DFT results

Al₃BAs₄ (R3m) | r2SCAN | unit-cell parameter a 3.869 Å | cell parameter along the c axis 38.29 Å
WMo₃S₃Te₅ (Cm) | r²SCAN+rVV10 | unit-cell parameter a 27.91 Å | unit-cell parameter b 3.402 Å | cell parameter along the c axis 5.863 Å
ordered Ge₀.₅Si₀.₅O₂ (Cmmm), N-on-O substitution (NO) (next to 2 Ge and 1 Si), doped with 3.12% nitrogen and biaxially strained by -1% in the (001) plane (tetragonal {001}) | PBEsol | unit-cell parameter a 6.001 Å | unit-cell parameter b 6.067 Å | cell parameter along the c axis 2.808 Å | doped-site bond distance d_avg, averaged over the 3 nearest neighbours 1.847 Å | relative change in mean atomic volume 0.209 %
In₂GaTe₂Se (P3m1), Zn-on-Ga substitution (ZnGa), 1 out of 4 | r2SCAN | unit-cell parameter a 4.243 Å | cell parameter along the c axis 10.37 Å | doped-site bond distance d_avg, averaged over the 6 nearest neighbours 2.851 Å | relative change in mean atomic volume -1.136 %
NiAs-type manganese(II) selenide | PBE | unit-cell parameter a 3.787 Å | cell parameter along the c axis 6.178 Å [experiment: a = 3.87, c = 6.3 Å (NiAs type, powder, 4.2 K, neutron diffraction)]
ScAlN2 (P4/mmm) | PBEsol | unit-cell parameter a 3.037 Å | cell parameter along the c axis 4.315 Å
A15 V₃Sn, Pb-on-Sn substitution (Pb_Sn), doped with 25% lead | PBE | unit-cell parameter a 4.979 Å | doped-site bond distance d_avg, averaged over the 12 nearest neighbours 2.823 Å | relative change in mean atomic volume 0.992 %
LiBO2 (P21/c) | r2SCAN | unit-cell parameter a 5.826 Å | unit-cell parameter b 4.357 Å | cell parameter along the c axis 6.376 Å [experiment: a = 5.853, b = 4.346 Å (monoclinic, infinite BO2 chains, single crystal, P2_1/c setting, single-crystal XRD, on the paper's own axes)]
NaO₄I (C2/c) | r2SCAN | unit-cell parameter a 7.496 Å | unit-cell parameter b 11.77 Å | cell parameter along the c axis 5.300 Å
Hf₂ZrTiN₄ (I4/mmm), Se-on-N substitution (SeN) (next to 2 Hf, 2 Ti and 2 Zr), 1 out of 16 | PBEsol | unit-cell parameter a 4.511 Å | cell parameter along the c axis 9.044 Å | doped-site bond distance d_avg, averaged over the 6 nearest neighbours 2.486 Å | relative change in mean atomic volume 4.391 %
Mg₅ZnO₆ (C2/m) | PBE | unit-cell parameter a 15.66 Å | unit-cell parameter b 3.016 Å | cell parameter along the c axis 5.219 Å | conventional unit cell angle β 109.5 degrees
ordered Ga₀.₇₅Al₀.₂₅P (Amm2), In-on-Ga substitution (InGa) (site 2 of 2), 1 out of 12 | PBE | unit-cell parameter a 3.916 Å | unit-cell parameter b 7.825 Å | cell parameter along the c axis 11.06 Å | doped-site bond distance d_avg, averaged over the 4 nearest neighbours 2.530 Å | relative change in mean atomic volume 1.498 %
PdNiSi₂, (010) film, ≈11-Å-thick layer, indices in the ordered crystal's lattice basis | PBEsol | unit-cell parameter a 3.386 Å | unit-cell parameter b 5.832 Å | mean nearest-neighbor separation 2.332 Å | separation of the outermost nuclei along the surface normal 9.540 Å
ordered Hf₀.₂₅Ti₀.₇₅Si (Pm), Ge-on-Si substitution (GeSi) (site 4 of 4), doped with 25% germanium | PBE | unit-cell parameter a 5.118 Å | unit-cell parameter b 3.707 Å | cell parameter along the c axis 6.699 Å | doped-site bond distance d_avg, averaged over the 9 nearest neighbours 2.663 Å | relative change in mean atomic volume 2.025 %
In₂GaAs₂Sb (P3m1), Sn-on-In substitution (SnIn) (next to 4 As), doped with 12.5% tin | r2SCAN | unit-cell parameter a 4.357 Å | cell parameter along the c axis 10.64 Å | doped-site bond distance d_avg, averaged over the 4 nearest neighbours 2.676 Å | relative change in mean atomic volume 1.291 %
ordered Sn₀.₃₇₅Ge₀.₃₇₅Si₀.₂₅ (P3m1) | PBE | unit-cell parameter a 4.252 Å | cell parameter along the c axis 13.98 Å
beta-silicon nitride (P6₃/m), S-on-N substitution (SN) (site 2 of 2), 1 out of 24 | PBE | unit-cell parameter a 7.732 Å | cell parameter along the c axis 2.958 Å | doped-site bond distance d_avg, averaged over the 3 nearest neighbours 2.156 Å | relative change in mean atomic volume 3.014 %
thorianite (thorium oxide) | r2SCAN | unit-cell parameter a 5.602 Å [experiment: a = 5.6 Å]
L12 tantalum trialuminide, Fe-on-Al substitution (FeAl), 1 out of 24 | PBE | unit-cell parameter a 3.982 Å | doped-site bond distance d_avg, averaged over the 12 nearest neighbours 2.757 Å | relative change in mean atomic volume -1.286 %
WN (P63mc) | PBEsol | unit-cell parameter a 2.889 Å | cell parameter along the c axis 6.414 Å
TiPt₂S₂Se₄ (P3m1), As-on-Se substitution (AsSe) (site 4 of 4), doped with 6.25% arsenic | PBE+D3(BJ) | unit-cell parameter a 3.628 Å | cell parameter along the c axis 15.38 Å | doped-site bond distance d_avg, averaged over the 3 nearest neighbours 2.500 Å | relative change in mean atomic volume -0.758 %
ordered ZnSe₀.₅Te₀.₅ (R3m), +0.5% biaxial strain in the (0001) plane ({111} of the parent cubic lattice) | PBEsol | unit-cell parameter a 4.166 Å | cell parameter along the c axis 20.22 Å
PbSiGe₂ (P4̄m2), Ga-on-Si substitution (GaSi), 1 out of 8 | PBEsol | unit-cell parameter a 4.151 Å | cell parameter along the c axis 6.029 Å | doped-site bond distance d_avg, averaged over the 4 nearest neighbours 2.486 Å | relative change in mean atomic volume 0.473 %
Mg3Zn2O5 (R-3m), Al substituting for Zn, 1 in 8 | PBEsol | unit-cell parameter a 3.004 Å | cell parameter along the c axis 36.71 Å | doped-site bond distance d_avg, averaged over the 6 nearest neighbours 1.975 Å | relative change in mean atomic volume 0.697 %
ordered SnSe₁.₂₅S₀.₇₅ (Cm) | r2SCAN | unit-cell parameter a 13.14 Å | unit-cell parameter b 7.538 Å | cell parameter along the c axis 7.697 Å
chalcopyrite copper gallium disulfide, Si-on-Ga substitution (SiGa), 1 out of 8 | PBEsol | unit-cell parameter a 5.312 Å | cell parameter along the c axis 10.56 Å | doped-site bond distance d_avg, averaged over the 4 nearest neighbours 2.286 Å | relative change in mean atomic volume 0.198 %
cubic palladium diselenide | rVV10 | unit-cell parameter a 6.336 Å
Ti₂CN (P4/mmm) | PBE | unit-cell parameter a 3.031 Å | cell parameter along the c axis 4.288 Å | crystal density 5.132 g/cc | mean nearest-neighbor separation 2.143 Å | minimum nearest-neighbour distance 2.143 Å
Ni2CuSn (Ama2) | PBEsol | unit-cell parameter a 4.237 Å | unit-cell parameter b 9.222 Å | cell parameter along the c axis 5.252 Å | crystal density 9.699 g/cc | mean nearest-neighbor separation 2.531 Å | minimum nearest-neighbour distance 2.502 Å
Sr2TiSnO6 (I4/m) | PBE | unit-cell parameter a 5.650 Å | cell parameter along the c axis 8.105 Å
TaMo₃S₈ (Imm2), Sb-on-S substitution (SbS) (site 1 of 4), doped with 12.5% antimony | PBE+D3(BJ) | unit-cell parameter a 3.179 Å | unit-cell parameter b 24.63 Å | cell parameter along the c axis 5.566 Å | doped-site bond distance d_avg, averaged over the 3 nearest neighbours 2.836 Å | relative change in mean atomic volume 3.345 %
WTi₃C₄ (R3̄m), Zr-on-Ti substitution (ZrTi) (site 2 of 2), 1 out of 12 | r2SCAN | unit-cell parameter a 3.079 Å | cell parameter along the c axis 30.26 Å | doped-site bond distance d_avg, averaged over the 6 nearest neighbours 2.243 Å | relative change in mean atomic volume 1.827 %